Calculated properties

We ran hybrid DFT (HSE06) on Pb2ScBiO6 (R-3) (+1.5% uniaxial strain along [0001]) and found that its cell parameter a is 5.836 angstrom, its lattice constant c is 14.47 angstrom, its D$_{calc}$ is 8.924 g/cc, its ⟨d$_{NN}$⟩ is 2.189 angstrom, its min. Sc–1NN distance is 2.115 angstrom and its first-shell Sc bond distance (max.) is 2.115 angstrom.
When In$_4$PAsSb$_2$ (I$\bar{4}$2m) is calculated with DFT (r2SCAN), the cell parameter a is 6.287 angstrom, the lattice constant c is 25.06 angstrom, the D$_{calc}$ is 5.422 g/cc and the ⟨d$_{NN}$⟩ is 2.682 angstrom.
We ran HSE06+D3 on C$_7$H$_5$P (Pc) (-0.5% uniaxial deformation along [010]) and found that its cell parameter a is 4.054 angstrom, its lattice constant b is 5.740 angstrom, its lattice constant c is 13.97 angstrom, its D$_{calc}$ is 1.233 g/cc, its ⟨d$_{NN}$⟩ is 1.163 angstrom and its min. P–1NN distance is 1.715 angstrom.
We ran r2SCAN+D3(BJ) on TaMo3Se6Te2 (Cm) (-2% uniaxial strain along [100]) and found that its cell parameter a is 26.57 angstrom, its lattice constant b is 3.406 angstrom, its lattice constant c is 5.888 angstrom, its D$_{calc}$ is 7.624 g/cc, its ⟨d$_{NN}$⟩ is 2.569 angstrom and its min. Mo–1NN distance is 2.530 angstrom.
We ran DFT (r2SCAN) on Ca2Nb2O7 (C2/m) (-2% biaxial strain in the (001) plane) and found that its cell parameter a is 6.664 angstrom, its lattice constant b is 9.471 angstrom, its lattice constant c is 5.606 angstrom, its D$_{calc}$ is 3.607 g/cc, its ⟨d$_{NN}$⟩ is 1.934 angstrom and its min. O–1NN distance is 1.831 angstrom. As measured, unstrained Ca2Nb2O7 (phase not stated) has a density of 4.496 g/cm³ (from XRD lattice parameters).
We ran DFT (r2SCAN) on D022 Pd$_3$Nb (I4/mmm) (+1.2% biaxial strain parallel to (001)) and found that its cell parameter a is 3.952 angstrom, its lattice constant c is 7.924 angstrom, its D$_{calc}$ is 11.06 g/cc, its ⟨d$_{NN}$⟩ is 2.794 angstrom, its min. Nb–1NN distance is 2.794 angstrom and its first-shell Nb bond distance (max.) is 2.798 angstrom. Experiment gives unstrained Pd3Nb (I4/mmm) a = 3.87, c = 7.96 Å (diffraction).
We ran DFT (r2SCAN) on Al$_2$CuIr$_2$MnZr$_2$ (Fmm2) and found that its cell parameter a is 8.714 angstrom, its lattice constant b is 8.795 angstrom, its lattice constant c is 12.66 angstrom, its D$_{calc}$ is 10.12 g/cc, its ⟨d$_{NN}$⟩ is 2.653 angstrom and its min. Ir–1NN distance is 2.644 angstrom.
We ran rev-vdW-DF2 on HfLi$_2$Br$_6$ (P$\bar{3}$1m) and found that its cell parameter a is 6.642 angstrom, its lattice constant c is 6.244 angstrom, its D$_{calc}$ is 4.677 g/cc and its ⟨d$_{NN}$⟩ is 2.641 angstrom.
We ran hybrid DFT (HSE06) on Mg$_2$C$_3$ (Pnnm) (-2% biaxial strain parallel to (001)) and found that its cell parameter a is 5.160 angstrom, its lattice constant b is 6.267 angstrom, its lattice constant c is 3.784 angstrom, its D$_{calc}$ is 2.297 g/cc, its ⟨d$_{NN}$⟩ is 1.655 angstrom and its min. Mg–1NN distance is 2.165 angstrom. In experiments on Mg2C3 (Pnnm), a = 5.279 Å (powder X-ray diffraction, on the paper's own axes). In experiments on unstrained Mg2C3 (Pnnm), the density is 2.21 g/cm³ (X-ray density).
When ordered SnSe$_{0.75}$Te$_{0.25}$ (Cmmm) (-2.4% biaxial strain parallel to (010)) is calculated with DFT (r2SCAN), the cell parameter a is 8.428 angstrom, the lattice constant b is 12.26 angstrom, the lattice constant c is 4.215 angstrom, the D$_{calc}$ is 6.402 g/cc, the ⟨d$_{NN}$⟩ is 2.963 angstrom and the min. Se–1NN distance is 2.910 angstrom.
When B19 PtMo (+1% uniaxial deformation along [100]) is calculated with DFT (r2SCAN), the cell parameter a is 4.520 angstrom, the lattice constant b is 2.724 angstrom, the lattice constant c is 4.940 angstrom, the D$_{calc}$ is 15.89 g/cc, the ⟨d$_{NN}$⟩ is 2.724 angstrom and the min. Pt–1NN distance is 2.724 angstrom. Experimentally, PtMo (Pmma) has a = 4.475, b = 2.729, c = 4.914 Å (on the paper's own axes). Experimentally, unstrained PtMo (phase not stated) has a density of 15.7 g/cm³ (approximate).
When C$_{20}$H$_{28}$Cl$_2$O$_4$ (P2$_1$/c) is calculated with rVV10 (remark: doubtful), the cell parameter a is 6.770 angstrom.